* NiPrGe2 (Cmcm): DFT-r2SCAN ΔH_f -0.78 eV/atom
* Rh3Ir2Sn2P (I4mm): DFT-r2SCAN average volume per atom 18.4 Å^3/atom
* Hf/AlN/GaN heterostructure under −0.6% strain with a six-monolayer barrier and In in monolayer 2 of the channel: LDA (remark: planes in order from the GaN) n_s 31.3 10¹²/cm², average barrier height 1.45 eV, lowest buckling distance among the nitride planes 0.55 Å, two-dimensional electron gas (2DEG) depth 3.39 Å, intersubband energy separation ΔE 0.931 eV
* Al2S3 (Cc): HSE06+D3 theoretical E_g 3.88 eV; vs expt.: Al2S3 (α, P61): band gap 4.1 eV (300 K)
* SrCrO4 (P21/m): DFT-HSE06 theoretical E_g 3.96 eV; vs expt.: SrCrO4 (P21/c): band gap 2.44 eV (powder, UV-visible diffuse reflectance)
* Si: silicon with 2 Cu and 1 H added, in charge state −1, structure cc4705: PBEsol energy relative to the starting structure 0.17 eV
* LaTeF (P4/nmm): r2SCAN, with faces that a learned potential relaxed and DFT didn't nanoparticle formation energy ΔE_f at a size of 5 nm, using slab models relaxed only with a machine-learned interatomic potential -2.899 eV/atom
* SrIrO3 on AO-ended BaZrO3 at −2% strain: PBEsol slabs in finite fields equivalent dead-layer thickness 0.367 Å of SiO₂, SiO₂-equivalent thickness of the capacitor 1.22 Å
* AuPrSi (P63/mmc): DFT-r2SCAN ΔH_f -0.91 eV/atom
* Th2Zn (I4/mcm): DFT-PBE average volume per atom 27.0 Å^3/atom; vs expt.: volume 27.15 Å³/atom (diffraction)
* copper bound at the aluminum site in silica of chabazite topology with 2 Ge: PBE-D4 binding energy E_b of adsorbed CO 144 kJ/mol, binding energy E_b of adsorbed N2 65.5 kJ/mol, binding energy E_b of adsorbed CO2 40.5 kJ/mol, largest free sphere diameter 3.1 Å
* Bi2(SO4)3 (R-3): DFT-r2SCAN ΔH_f -1.44 eV/atom; vs expt.: Bi2(SO4)3 (phase not stated): formation enthalpy -2544.3 kJ/mol, or -1.5512 eV/atom (298 K)